* rutile-type iridium dioxide, external pressure of 4.5 GPa: RPBE V/N 10.8 Å^3/atom [experimental value: IrO2 (P42/mnm) at ambient pressure: volume 10.68 Å³/atom (diffraction)]
* fluorite-type AuGa2, [001] axis strained uniaxially by -1.2%: CHGNet 0.3.0 (machine-learned potential) V/N 19.9 Å^3/atom [experimental value: unstrained AuGa2 (Fm-3m): volume 18.57 Å³/atom (diffraction)]
* fcc Ir in Fm-3m: DFT-r2SCAN V/N 14.2 Å^3/atom [experimental value: volume 14.15 Å³/atom (diffraction)]
* zinc-blende indium(III) phosphide in F-43m, [110] axis strained uniaxially by +2.4%: PET-MAD-S 1.6 (machine-learned potential) V/N 26.0 Å^3/atom [experimental value: unstrained InP (F-43m): volume 25.03 Å³/atom (diffraction)]
* bcc potassium metal: DFT-PBEsol V/N 71.0 Å^3/atom [experimental value: volume 71.77 Å³/atom (66 K, diffraction)]
* cubic Rh3Pt in Pm-3m: DFT-PBEsol V/N 13.9 Å^3/atom
* rock-salt NaCl in Fm-3m: optB88-vdW V/N 21.8 Å^3/atom [experimental value: volume 22.19 Å³/atom (diffraction)]
* fcc calcium, -1.5% (001) biaxial strain: PET-OMAD-S (machine-learned potential) V/N 40.1 Å^3/atom [experimental value: unstrained Ca (Fm-3m): volume 43.34 Å³/atom (diffraction)]
* cubic mercuric telluride (HgTe) in F-43m: DFT-PBE V/N 36.7 Å^3/atom [experimental value: volume 33.85 Å³/atom (diffraction)]
* B1 magnesia: PBEsol+D3 V/N 9.2 Å^3/atom [experimental value: volume 9.34 Å³/atom (diffraction)]
* diamond cubic Si in Fd-3m: spline MEAM (force field) V/N 20.0 Å^3/atom [experimental value: volume 20.02 Å³/atom (298 K, diffraction)]
* 6H-silicon carbide: PET-OMAD-S+D3(BJ) (machine-learned potential) V/N 10.2 Å^3/atom [experimental value: volume 10.36 Å³/atom (6-layer polytype, diffraction)]
* fluorite-type LuH2 in Fm-3m, at 8 GPa: DFT-r2SCAN V/N 9.7 Å^3/atom [experimental value: LuH2 (Fm-3m) at ambient pressure: volume 10.62 Å³/atom (diffraction)]
* trigonal AgCuSn2 in P3m1: DFT-r2SCAN V/N 20.8 Å^3/atom
* rock-salt cesium fluoride: PET-OMAD-S (machine-learned potential) V/N 26.3 Å^3/atom [experimental value: volume 27.11 Å³/atom (diffraction)]
* C15 CaIr2 in Fd-3m: DFT-PBE V/N 18.1 Å^3/atom
* germanium-I: GFN1-xTB (tight binding) V/N 24.4 Å^3/atom [experimental value: volume 22.63 Å³/atom (298 K, diffraction)]
* orthorhombic HfScCo4Si4 in Cmmm: PET-OMAD-S (machine-learned potential) V/N 13.1 Å^3/atom
* TiMo3 in P2/m: DFT (LDA) V/N 15.0 Å^3/atom
* tetragonal HfNbC2 in P4/mmm: DFT-r2SCAN V/N 11.8 Å^3/atom
* KYSe2 in R-3m: DFT (LDA) V/N 26.9 Å^3/atom
* hexagonal SiGe in P-6m2: PET-OMAD-S (machine-learned potential) V/N 21.2 Å^3/atom
* rock-salt LaAs in Fm-3m: DFT (LDA) V/N 27.9 Å^3/atom [experimental value: volume 29.09 Å³/atom (diffraction)]
* tetragonal HfSnS4 in I-4: DFT-PBEsol V/N 27.7 Å^3/atom
* monoclinic MgZnO2 in Cm: DFT-PBEsol V/N 11.9 Å^3/atom
* zinc-blende boron phosphide, [111] axis strained uniaxially by +1%: PBE+D3(BJ) V/N 11.5 Å^3/atom [experimental value: unstrained BP (F-43m): volume 11.77 Å³/atom (diffraction)]
* In3AlSb4 in P-4m2: PET-OMAD-S (machine-learned potential) V/N 33.1 Å^3/atom
* rock-salt hafnium monocarbide in Fm-3m, +1% (001) biaxial strain: PBEsol+SOC V/N 12.4 Å^3/atom
* Cs3Bi in Fm-3m: DFT (LDA) V/N 44.7 Å^3/atom
* magnesium aluminum oxide spinel in Fd-3m, external pressure of 4.5 GPa: rigid-ion Morse (force field) V/N 9.2 Å^3/atom [experimental value: MgAl2O4 (Fd-3m) at ambient pressure: volume 9.42 Å³/atom (diffraction)]
* tetragonal Y2AsP in P4/mmm: SCAN V/N 23.7 Å^3/atom
* AlB2-type YB2 in P6/mmm, -1% uniaxial strain along [11-20]: DFT-r2SCAN V/N 12.1 Å^3/atom [experimental value: unstrained YB2 (P6/mmm): volume 12.12 Å³/atom (diffraction)]